formula  space group  lab value  method  remark  magnetic moment [μ_B/atom]
ZrOSe  P2_13, no. 198  -  r2SCANh  -  0.00
MgNi2Sb  P6_3/mmc, no. 194  -  r2SCAN  -  0.00
BiAlO2  P6_3/mmc, no. 194  -  r2SCAN  -  0.00
Ca4TeS3  I4/mmm  -  r2SCAN  -  0.00
1T-chromium ditelluride  -  saturation moment per atom = 0.7 μB (magnetisation)  r2SCAN+D3  the magnetic order is undecided  0.85
Hf2NbPb  P4_2/mmc, no. 131  -  r2SCAN  the magnetic order is undecided  0.14
Ca7Ag16CuSe16  Cm, no. 8  -  HSEsol  -  0.00
BiSe2 (bismuth diselenide)  C2/m, no. 12  -  optB86b-vdW  -  0.00